Computed values

DFT (r2SCAN) run on cubic magnesium oxide in F-43m finished: mean atomic volume = 12 Å3/atom; vs experiment: MgO (Fm-3m): volume 9.34 Å³/atom (300 K, diffraction)